{"compound": "monoclinic WTi₃O₈", "space_group": "Cm, monoclinic", "system": "-0.8% equibiaxial strain in (001)", "method": "LDA", "density of states within about 0.4 eV of the Fermi level [states/eV per atom]": 0.218, "energy relative to the unstrained cell [meV/atom]": 1.950, "mean in-plane stress, positive in tension [GPa]": -3.038}
{"compound": "Sr2TiNbO6", "space_group": "P4/mmm", "system": "+1.2% biaxial strain in the (110) plane", "method": "GGA-PBEsol", "density of states within about 0.2 eV of the Fermi level [states/eV per atom]": 0.213, "energy relative to the unstrained cell [meV/atom]": 4.021, "mean in-plane stress, positive in tension [GPa]": 4.546}
{"compound": "L12 MnPt₃", "space_group": "Pm3̄m, cubic", "system": "at p = 6 GPa", "method": "GGA-PBEsol", "lowest optical phonon at the zone centre (negative if imaginary) [cm⁻¹]": 131.5}
{"compound": "rhombohedral TiCoPt₃Si₁₀", "space_group": "R3m, rhombohedral", "method": "PET-OMat-S (machine-learned potential)", "shear modulus (Hill average) [GPa]": 39.20, "Young's modulus (Hill average) [GPa]": 106.9, "elastic constant C11 [GPa]": 185.2, "elastic constant C12 [GPa]": 105.0, "elastic constant C13 [GPa]": 89.47, "elastic constant C33 [GPa]": 246.8}
{"compound": "tetragonal zirconium germanate (ZrGeO₄)", "space_group": "I4̄m2, tetragonal", "method": "MACE-MPA-0+D3(BJ) (machine-learned potential)", "elastic constant C44 [GPa]": 45.26, "Poisson's ratio (Hill average)": 0.358, "longitudinal speed of sound in a polycrystal [km/s]": 7.008, "transverse speed of sound in a polycrystal [km/s]": 3.294, "elastic Debye temperature [K]": 472.2}
{"compound": "Rb2GeSe3", "space_group": "C2/m", "system": "-0.8% uniaxial strain along [001]", "experiment": "unstrained Rb2GeSe3 (C2/m): volume 33.99 Å³/atom (diffraction)", "method": "CHGNet 0.3.0 (machine-learned potential)", "volume [Å³/atom]": 37}
{"compound": "trigonal Mg₃H₄O₅", "space_group": "P3̄m1, trigonal", "system": "uniaxial strain ∥ [11̄00]: +2%", "method": "LDA", "calculated band gap [eV]": 3.9}
{"compound": "orthorhombic Y₃BiO₄Se₂", "space_group": "Amm2, orthorhombic", "system": "-0.5% equibiaxial strain in (010)", "method": "r²SCAN", "volume [Å³/atom]": 18}
{"compound": "NbW4MoC6", "space_group": "P-6m2", "system": "-3% biaxial strain in the (0001) plane", "method": "revPBE", "density of states within about 0.4 eV of the Fermi level [states/eV per atom]": 0.247}
{"compound": "KH2PO3Te", "space_group": "Cm", "system": "-1.2% uniaxial strain along [010]", "method": "GGA-PBEsol", "remark": "doubtful", "hole mass (harmonic mean over directions) [m_e]": 1.771}
{"compound": "tetragonal Pb₂AlNbO₆", "space_group": "P4/mmm, tetragonal", "method": "LDA", "bulk modulus [GPa]": 199}
{"compound": "rhombohedral CuNbO₃", "space_group": "R3̄c, rhombohedral", "method": "LDA", "hole mass (harmonic mean over directions) [m_e]": 2.458}